| Crystal | Symmetry | System | Theory | Remark | Result | observed |
|---|---|---|---|---|---|---|
| hexagonal Ga3NiSc3Ge2 | P-62m, no. 189 | (10-10) facet, t_film = 5.7 Å | hybrid DFT (HSE06) | - | density of states N(E) averaged over approximately EF ± 0.2 eV 0.272 states/eV per atom | - |
| Ir4Cr | - | slab cut parallel to the (110) plane, slab thickness ca. 8 Å, Miller indices {210} referred to the underlying cubic lattice | DFT (r2SCAN) | - | net magnetic moment μ 0.5 μ_B/atom | - |
| tetragonal LaCaSe2 | P4/mmm, no. 123 | neutral La vacancy, supercell size: 32 atoms | HSEsol | - | density of states N(E) averaged over approximately EF ± 0.4 eV 0.233 states/eV per atom | - |
| orthorhombic Mo2WNb | Immm, no. 71 | (100) facet, t_film = 9.5 Å | HISS | - | density of states N(E) averaged over approximately EF ± 0.2 eV 0.646 states/eV per atom | - |
| Y3Ag2Al7 | R-3m | - | MACE-MPA-0 (machine-learned potential) | - | c44 44.27 GPa; Voigt-Reuss-Hill Poisson ratio ν_VRH 0.259 | - |
| monoclinic Al3In4AsSb6 | Cm, no. 8 | neutral interstitial As, supercell size: 42 atoms | hybrid DFT (HSE06) | doubtful: the moment doesn't fit the electron count, so bands are partly filled on this k-mesh | computed widest gap in the density of states around EF 0.985 eV; computed E_LUMO − E_HOMO 0.000 eV; total spin magnetic moment of the cell 0.719 μB; highest spin magnetic moment among all atomic sites 0.085 μB | - |
| wurtz-stannite CdCu2SiS4 | - | Pb dopant on a Cu site, 1 in every 8 substituted | AK13 | - | computed widest gap in the density of states around EF 1.634 eV; computed E_LUMO − E_HOMO 0.000 eV | undoped CdCu2SiS4 (orthorhombic, Pmn21): band gap = 2.45 eV |
| orthorhombic ordered LaPd2Ga0.5Al1.5 | C222, no. 21 | neutral Pd vacancy (site 1 of 3), supercell size: 30 atoms, reference: pure elements | hybrid DFT (HSE06) | doubtful: it includes the strain energy of another functional's geometry | energy of formation 1.9 eV | - |
| tetragonal ordered CuIn2.5Ga0.5P2S2 | I-42m, no. 121 | - | SOGGA11 | - | computed electronic band gap 0.2 eV | - |
| rhombohedral Ga4PdRh2Y | R-3m, no. 166 | (11-20) facet, t_film = 4.2 Å | PET-MAD-S 1.6 (machine-learned potential) | - | surface energy per unit area 1.4 J/m2 | - |
| rhombohedral CuPt3Ca2 | R-3m, no. 166 | neutral Ca antisite on the Pt site, supercell size: 24 atoms | TM | - | density of states N(E) averaged over approximately EF ± 0.4 eV 0.433 states/eV per atom | - |
| triclinic ordered PtSe1.4S0.2Te0.4 | P-1, no. 2 | dopants on mutually distant sites | vdW-DF2 | - | density of states N(E) averaged over approximately EF ± 0.4 eV 0.278 states/eV per atom | - |
| tetragonal PtRh2Mg | P4/mmm, no. 123 | - | r2SCAN+SOC | - | density of states N(E) averaged over approximately EF ± 0.4 eV 0.785 states/eV per atom | - |
| Ru2MoHf3 | - | slab cut parallel to the (110) plane, approximately 11 Å thick | hybrid DFT (HSE06) | - | work function φ 4.3 eV | - |
| AuPd8Fe2 | - | slab cut parallel to the (001) plane, around 12 Å in thickness, indices relative to the ordered structure's axes, outermost Pd exchanged for Pt | WC | - | density of states N(E) averaged over approximately EF ± 0.2 eV 0.734 states/eV per atom; degree of spin polarisation around EF -41.82 %; highest spin magnetic moment among all atomic sites 3.502 μB | - |
| Cs2TeI4 | I4/mmm | (101) surface, 19.3 Å film | TASK | - | electron affinity 2.7 eV | - |
| trigonal Ag3Co4Ir | P3m1, no. 156 | (11-20) facet, t_film = 4.0 Å | DFT (r2SCAN) | - | density of states N(E) averaged over approximately EF ± 0.2 eV 0.599 states/eV per atom; highest spin magnetic moment among all atomic sites 2.179 μB | - |
| monoclinic Ga2Ca3Ge4 | C2/m, no. 12 | (010) facet, t_film = 4.1 Å | DFT (LDA) | doubtful: the gap is so narrow that the bands may be crossed or inverted | computed electronic band gap 0.1 eV | - |
| monoclinic Sn4AgAuPd2 | P2/m, no. 10 | neutral Au antisite on the Ag site, supercell size: 32 atoms | DFT (PBEsol) | - | density of states N(E) averaged over approximately EF ± 0.4 eV 0.373 states/eV per atom | - |
| L12 SnNi3 | Pm-3m, no. 221 | Rh dopant on a Sn site, 1 in every 8 substituted | DFT (r2SCAN) | - | energy of substitution 1.5 eV | - |
| ilmenite-type ZnSnO3 | R-3 | Co substituting for Zn, 12.5% Co | hybrid DFT (HSE06) | - | computed widest gap in the density of states around EF 2.562 eV; computed E_LUMO − E_HOMO 2.562 eV; total spin magnetic moment of the cell 3 μB; highest spin magnetic moment among all atomic sites 2.696 μB | undoped ZnSnO3 (R-3): optical gap = 3.7 eV (at an unstated temperature, by optical absorption) |
| orthorhombic Pt5Ta | Cmmm, no. 65 | - | MACE-MPA-0 (machine-learned potential) | - | formation energy -0.6 eV/atom | - |
| 1T-TiSe2 | P-3m1, no. 164 | Mg dopant on a Ti site, 1 in every 9 substituted | DFT (r2SCAN) | - | density of states N(E) averaged over approximately EF ± 0.4 eV 0.260 states/eV per atom | - |
| TiNbMo5 | Fmm2 | Cr substituting for Mo (site 4 of 5), 20% Cr | r2SCAN+rVV10 | - | density of states N(E) averaged over approximately EF ± 0.4 eV 0.810 states/eV per atom | - |